Zr3CN [R-3, #148], ε_[0001] = -1.6%, uniaxial / PET-MAD-S 1.6 (machine-learned potential) / cell volume per atom 15 Å³/atom
Pb2ZrHfO6 [P4/mmm, #123], using the Pb2ZrTiO6 cell parameters / DFT-PBE / average distance from each atom to its closest neighbor 2.206 Å / mean bond length between the Hf site and its 6 nearest neighbours 2.041 Å
ordered CrS0.5Se0.5 [P3m1, #156], using the Mn2SSe cell parameters / DFT-HSE06 / magnetic moment per atom 2.0 Bohr magnetons per atom
ZrSn3C4 [P-43m, #215], ε_[001] = +0.5%, uniaxial / DFT-PBEsol (remark: doubtful) / hole eff. mass (directional harmonic avg.) 0.713 m_0
CSi2O6 [C222, #21] / DFT-PBE (remark: without LO-TO splitting) / highest Γ-point phonon frequency 1238 cm-1
RuPdZnPb [P4mm], +1.6% biaxial strain in the (001) plane, other dimensions held / DFT-PBEsol (remark: without LO-TO splitting) / highest Γ-point phonon frequency 176 cm-1
Pd5NiGe3 [Amm2, #38], -1.6% (001) biaxial strain / DFT-r2SCAN / DOS within ~0.2 eV of EF 0.225 states/eV per atom / elastic strain energy 4.277 meV/atom / avg. in-plane stress (+ = tension) -2.908 GPa
Mo2TiN3 [P-3m1, #164], under 1.5 GPa / DFT-PBE / DOS within ~0.2 eV of EF 0.492 states/eV per atom
PbZnS2 [R-3m, #166] / DFT-PBEsol / polycrystalline shear modulus in the Voigt-Reuss-Hill approximation 32.12 GPa / isotropic Young's modulus in the Voigt–Reuss–Hill (VRH) scheme 85.39 GPa / second-order elastic constant C11 112.1 GPa / second-order elastic constant C12 65.05 GPa / second-order elastic constant C13 65.06 GPa / second-order elastic constant C33 138.6 GPa
A15 V3Ge / DFT-PBEsol / DOS within ~0.2 eV of EF 1.544 states/eV per atom
MnFePtCo5 [Pmmm, #47], ε_[001] = -1.2%, uniaxial / DFT-PBEsol / cell volume per atom 11 Å³/atom
AuCuPb4Sn4 [C2, #5] / PET-OMat-S (machine-learned potential) / lowest zone-center optical phonon frequency (negative if imaginary) 30.25 cm-1
BeO [F-43m] / DFT-HSE06 / calculated band gap Eg 8.7 eV [measured: BeO (wurtzite, P63mc): band gap = 10.6 eV]
GaAlN2 [R3m], at 0.5 GPa / DFT-PBE (remark: without LO-TO splitting) / highest Γ-point phonon frequency 694 cm-1
Al2NbSbO8 [Cm, #8] / DFT-r2SCAN (remark: doubtful) / hole eff. mass (directional harmonic avg.) 3.723 m_0
Zn2Hg2S3Se [Pmm2], +1.6% uniaxial strain along [100], other dimensions held / DFT-PBE / average distance from each atom to its closest neighbor 2.460 Å / minimum distance from Se to its nearest neighbors 2.494 Å / maximum distance from Se to its first-shell neighbors 2.684 Å
ZrHfSe2Te2, sheet / DFT-r2SCAN / work function φ 4.9 eV
Sr2ZrSnO6 [I4/m] / GLLB-SC / calculated direct band gap 7.006 eV
CrAl3O6 [R3, #146], under 1.5 GPa / DFT-PBE / a 4.863 Å / c-axis length 13.24 Å / ρ_calc 4.207 g/cm^3 / average distance from each atom to its closest neighbor 1.885 Å / minimum distance from Cr to its nearest neighbors 1.973 Å / maximum distance from Cr to its first-shell neighbors 2.020 Å
HfMoN2 [P-6, #174] / MACE-MPA-0 (machine-learned potential) / cell volume per atom 12 Å³/atom
CuCrS2 [R-3m], -3% uniaxial strain along [0001] / TPSS / CBM effective mass 0.67 m_0
KAgSnF6 [F-43m, #216] / DFT-PBE (remark: doubtful) / hole eff. mass (directional harmonic avg.) 2.381 m_0
cubic barium titanate, -4.5% (001) biaxial strain / rigid-ion Morse (force field) (remark: without LO-TO splitting) / highest Γ-point phonon frequency 722 cm-1 [measured: unstrained BaTiO3 (P4mm): highest zone-centre phonon = 515 cm⁻¹ (single crystal, Raman)]
Gd2AuCd11 [Pmc21, #26] / PBE+U / magnetic moment per atom 0.0 Bohr magnetons per atom